Calculated properties

Calculations on VPt₄ in #12 with r²SCAN yield a cell parameter a of 8.748 Å, a lattice parameter b of 3.858 Å and a unit-cell parameter c of 6.187 Å. With r²SCAN+D3(BJ), we obtain for Bi₂Se₃ in #8 an incompressibility of 33 GPa. As measured, Bi2Se3 (R-3m) has a bulk modulus of 32.9 GPa (powder, equation-of-state fit). Calculations on ordered Ba₀.₅Sr₀.₅Fe₂Se₄ in #83 with PBEsol (remark: not the ground state) yield a net magnetic moment μ of 0.13 Bohr magnetons per atom. With LDA, we obtain for a silicon-on-aluminum substitution (site 2 of 3) in Ga₂Al₃N₂P₃ in #1 (1/9 substitution) (remark: doubtful: it includes the strain energy of another functional's geometry) a substitution energy E_sub of 1.01 eV. With BLYP, we obtain for CaTi₂Ir₂(100) surface in #139 (film thickness 8.4 Å) (remark: doubtful: it includes the strain energy of another functional's geometry) a surface energy γ of 1.52 J m⁻². Calculations on Cu substituting for Ru in CaRu2BGe2 in P4/mmm (1 in 8) with r²SCAN yield a density of states within about 0.4 eV of the Fermi energy of 0.340 states/eV per atom. Calculations on an iridium-on-magnesium substitution in chalcopyrite MgSiP₂ (1/10 substitution) with mBJ yield a total spin magnetic moment of the cell of 1 Bohr magnetons and a largest on-site spin moment of 0.435 Bohr magnetons. With HSE06, we obtain for Ca8Y in I4/mmm a theoretical energy band gap of 0.00 eV. Calculations on Ir2Sb2SeS in P21 with HSE06 yield a formation energy per atom of -0.67 eV per atom. Calculations on the (101) surface of GeSi4 in I41/amd (11.5 Å film, hydrogen-capped) with HSE06 yield an ionisation energy of 4.99 eV. Calculations on a neutral indium vacancy in MgRh₂In in #123 (supercell size: 32 atoms) with optB88-vdW yield a density of states within about 0.4 eV of the Fermi energy of 0.546 states/eV per atom. Calculations on the (110) surface of beta-Co2As2O7 in C2/m (14.9 Å film) with HISS (remark: doubtful: the cells may differ in a second way, such as a distortion that only some of them made, so their differences needn't come from the stated change) yield a CBM depth below vacuum of 3.77 eV. With PBEsol+DMFT, we obtain for NbWC₂ in #44 a largest long-lived d-shell local moment in the paramagnetic state of 0.078 Bohr magnetons, a largest equal-time local magnetic moment of any d shell of 1.655 Bohr magnetons and a quasiparticle mass enhancement of 1.040. With r²SCAN+rVV10, we obtain for a neutral platinum antisite on the selenium site (next to 1 Pt and 2 Ti) in TiPtS₂Se₂ in #6 (vs. pure elements, 24 atoms/cell) a ΔE_f of 1.59 eV. Calculations on ordered Ag₇Sn₀.₅Ge₀.₅ in #38 with r²SCAN-L yield a density of states within about 0.4 eV of the Fermi energy of 0.288 states/eV per atom. With AM05, we obtain for a neutral carbon antisite on the nitrogen site in Ti₄C₃N in #221 (supercell size: 32 atoms) a density of states within about 0.4 eV of the Fermi energy of 0.234 states/eV per atom. With HSE06, we obtain for a sheet of NbCr₂Se₆ in #12 (thickness 1 layer) a density of states within about 0.2 eV of the Fermi energy of 0.194 states/eV per atom, a DOS spin polarization near E_F of 31.05 % and a largest on-site spin moment of 3.022 Bohr magnetons. Calculations on a neutral calcium antisite on the silver site in Ca₃Ag₂Zn₇ in #12 (supercell size: 36 atoms) with HSE12s yield a density of states within about 0.4 eV of the Fermi energy of 0.386 states/eV per atom. With r²SCAN, we obtain for Fe₈Al₂Si(001) surface in #12 (film thickness 15.8 Å) (remark: doubtful) a workfunction of 4.09 eV. With r²SCAN+SOC, we obtain for LaPdIn(101̄0) surface in #189 (film thickness 13.1 Å) (remark: doubtful: it includes the strain energy of another functional's geometry) a surface energy γ of 1.12 J m⁻². With SG4, we obtain for a neutral hafnium vacancy in MgHf₄N₅ in #87 (vs. pure elements, 30 atoms/cell) (remark: doubtful: it includes the strain energy of another functional's geometry) a ΔE_f of 3.63 eV. Calculations on a neutral selenium vacancy in TiSn₃S₆Se₂ in #164 (vs. pure elements, 36 atoms/cell) with optB88-vdW (remark: doubtful: it includes the strain energy of another functional's geometry) yield a ΔE_f of 0.85 eV. Calculations on a sheet of PoBiBr in #156 (thickness 1 layer) with r²SCAN+D3(BJ) yield an energy of cleavage of 0.33 J m⁻². Calculations on an iron-on-copper substitution in Ca₃Ni₄Cu₄ in #121 (1/12 substitution) with r²SCAN yield a cell parameter a of 7.210 Å, a unit-cell parameter c of 7.205 Å, a mean distance between the dopant and its 4 nearest neighbours of 2.296 Å and a lattice volume change on a per-atom basis of 0.409 %. Calculations on Ag₃Cu(100) surface in #129 (film thickness 4.3 Å) with r²SCAN+SOC yield a density of states within about 0.2 eV of the Fermi energy of 0.267 states/eV per atom. With PBEsol+SOC, we obtain for U₂Ir₂Sn(100) surface in #127 (film thickness 11.4 Å) (remark: doubtful) a workfunction of 3.30 eV. With HISS+SOC, we obtain for LiNbO₂(112̄0) surface in #160 (film thickness 7.2 Å) a CBM depth below vacuum of 2.35 eV. Calculations on a neutral arsenic vacancy (4-fold site) in Sr₂Pd₄GeAs₃ in #115 (vs. pure elements, 30 atoms/cell) with MACE-MPA-0 (machine-learned potential) yield a ΔE_f of 1.36 eV. Calculations on Cu₃NbS₂Te₂ in #35 with HSE06 yield a theoretical maximum gap around the Fermi energy of 1.720 eV and a theoretical electronic gap between occupied and empty levels of 1.720 eV. With PET-OMat-S (machine-learned potential), we obtain for FeCo₃Pd₂(112̄0) surface in #156 (film thickness 5.2 Å) a surface energy γ of 1.88 J m⁻². Calculations on Nb₃Ir in #223 with optB88-vdW yield a density of states within about 0.4 eV of the Fermi energy of 0.821 states/eV per atom. Calculations on CdGa₂SnO₆(001) surface in #15 (film thickness 8.3 Å) with PBEsol yield an ionisation energy of 6.23 eV.